Computed values

At the DFT (r2SCAN) level, a neutral vanadium self-interstitial in Mo2VSe6 (No. 8) (vs. pure elements, 27 atoms/cell) (remark: doubtful: it includes the strain energy of another functional's geometry) shows a formation enthalpy of -0.87 eV. According to DFT-PBEsol, Co3RuNi4Si4 (Pm) has a formation enthalpy of -0.55 eV/atom. According to DFT-PBEsol, CsRbBrI (No. 123) has an average ε∞ of 2.726 and a long-wavelength refractive index n∞ averaged over polarisation directions of 1.651. According to PET-MAD-S 1.6 (machine-learned potential), Ti4Ru8SnGe3 (No. 221) has a G_VRH of 121.8 GPa, a Hill Young's modulus EH of 304.7 GPa, a maximum zone-centre vibrational frequency of the computational cell of 338.6 cm⁻¹, a ΔH_mix relative to TiRu2Ge (Fm-3m) and TiRu2Sn (Fm-3m) of 5.837 meV atom⁻¹, a νH of 0.251 and a longitudinal sound speed in the polycrystalline material of 6.122 km s⁻¹. At the DFT (r2SCAN) level, CsCo3O6(0 1 0) surface (No. 12) (8.4 Å thick) shows a surface energy per unit area of 1.03 J m-2. At the DFT (r2SCAN) level, a Ru-for-Ti substitution (Ru_Ti) in H-phase Ti2AlC (substituted fraction x = 1/16) shows a ΔE_sub of 1.33 eV. At the DFT-PBEsol level, L12 MnNi3 (remark: doubtful: the average over energy may be far from the value at the Fermi level itself, and can even change the other way) shows a near-Fermi-level density of states (DOS, window half-width ≈ 0.4 eV) of 1.137 states/eV per atom and a spin polarization P close to the Fermi level of 18.82 %. At the DFT-PBEsol level, a Cd-for-Ni substitution (Cd_Ni) in InNiO3 (No. 161) (substituted fraction x = 1/8) shows a lattice parameter a of 5.243 Å, a c-axis lattice parameter of 13.55 Å, a ⟨d⟩ from the doped site to its 6 NNs of 2.199 Å and a relative change in mean atomic volume of 3.627 %. According to hybrid DFT (HSE06), SrS3 (No. 41) has a lattice parameter a of 6.989 Å, a cell length b of 8.074 Å, a c-axis lattice parameter of 7.213 Å, a crystallographic density Dx of 2.999 g cm⁻³, an average nearest-neighbour interatomic distance of 2.303 Å and a min. internuclear distance of 2.068 Å. According to DFT (r2SCAN), In3B2PAs4 (No. 44) has a volume per atom of 21.4 Å³/atom. At the hybrid DFT (HSE06) level, a (010) film of Ta2NbAsP2 (thickness ≈ 15 Å, indexed as {10-10} in the underlying hexagonal cell, Mo substituted for the outermost Ta) shows a work function φ of 4.46 eV. According to rev-vdW-DF2, Y3LuSi4 (No. 8) (remark: doubtful: it includes the strain energy of another functional's geometry) has a formation enthalpy of -0.82 eV/atom. According to DFT-PBEsol, Ta2Nb5 (No. 139) (remark: without LO-TO splitting) has an ω_max(Γ) of 217 cm⁻¹. At the hybrid DFT (HSE06) level, an In-for-Al substitution (In_Al) in RuAl2 (No. 70) (substituted fraction x = 1/32) shows a calculated widest DOS gap near the Fermi level EF of 0.563 eV and a calculated highest occupied to lowest unoccupied eigenvalue gap of 0.563 eV. Experimentally, undoped RuAl2 (Fddd) has a band gap of 0.3 eV (polycrystal, 95% dense, Arrhenius fit of resistivity above 500 K). At the hybrid DFT (HSE06) level, Rb3K2CuP2 (No. 166) shows a G_VRH of 9.15 GPa, a Hill Young's modulus EH of 23.77 GPa, an elastic constant C11 of 36.66 GPa, an elastic constant C12 of 14.55 GPa, an elastic constant C13 of 5.96 GPa and an elastic constant C33 of 51.09 GPa. At the DFT-PBEsol level, a Ta-for-Hf substitution (Ta_Hf) in HfSb2 (No. 129) (substituted fraction x = 1/8) shows a near-Fermi-level density of states (DOS, window half-width ≈ 0.4 eV) of 0.351 states/eV per atom. At the hybrid DFT (HSE06) level, the (100) surface of NaLiSeO4 (I-4) (13.2 Å film) shows a calculated band gap Eg of 5.83 eV. According to SCAN, a sheet of InSbGeTe4 (R3m) (2 layers) (remark: doubtful) has a CBM depth below vacuum of 4.40 eV. According to DFT (r2SCAN), PdPtNi6B4 (Amm2) has an avg. distance from Pt to its 15 NNs of 2.541 Å. At the DFT-PBEsol level, ordered CoGa0.5Al0.5(1 1 0) surface (No. 225) (8.0 Å thick) shows a near-Fermi-level density of states (DOS, window half-width ≈ 0.2 eV) of 0.793 states/eV per atom. According to HSE06+D3, a sheet of ZrOTe (P4/nmm) (2 layers) has a me* of 0.95 mₑ. At the DFT (r2SCAN) level, Mn3P (I-4) (remark: doubtful) shows a volume per atom of 12.9 Å³/atom. Experiment gives it a volume of 12.13 Å³/atom (diffraction). According to DFT-PBEsol, the (100) surface of Na3CoO2 (P42/mnm) (9.3 Å film) has an ionization potential (IP) of 2.32 eV. At the HSE12s level, the (001) surface of Ba2NbN3 (C2/c) (19.7 Å film) shows a calculated band gap Eg of 2.82 eV. At the hybrid DFT (HSE06) level, a Ca-for-K substitution (Ca_K) (3-fold site) in K7NbAs4 (No. 31) (substituted fraction x = 1/14) shows a calculated widest DOS gap near the Fermi level EF of 0.778 eV, a calculated highest occupied to lowest unoccupied eigenvalue gap of 0.703 eV, a M_tot per cell of 1 μ_B and a maximum site-projected spin moment of 0.200 μ_B. In experiments on undoped K7NbAs4 (Pmn21), the band gap is 1.8 eV. At the DFT (r2SCAN) level, Ca3GeN3 (No. 148) shows a hole effective mass (harmonic mean over directions) of 1.260 mₑ, a G_VRH of 56.31 GPa, a Hill Young's modulus EH of 137.7 GPa, an elastic constant C11 of 165.0 GPa, an elastic constant C12 of 43.32 GPa and an elastic constant C13 of 47.82 GPa. At the r2SCAN+SOC level, LaPdGaAl (No. 160) shows a volume per atom of 21.8 Å³/atom. According to r2SCAN+rVV10, Sn6SiO8 (No. 216) (remark: doubtful: it includes the strain energy of another functional's geometry) has a formation enthalpy of -1.77 eV/atom. At the hybrid DFT (HSE06) level, K2PuCl6(1 1 0) surface (No. 12) (11.7 Å thick) (remark: doubtful: it includes the strain energy of another functional's geometry) shows a surface energy per unit area of 0.03 J m-2. At the MACE-MPA-0 (machine-learned potential) level, CaIr2SiGe (No. 129) shows a volume per atom of 17.6 Å³/atom. According to DFT (r2SCAN), SrNi4Ga2(1 0 1) surface (No. 140) (5.2 Å thick) has a work function φ of 3.17 eV. According to DFT (r2SCAN), Sr2AgAuBi2 (No. 115) has a compression modulus of 46 GPa.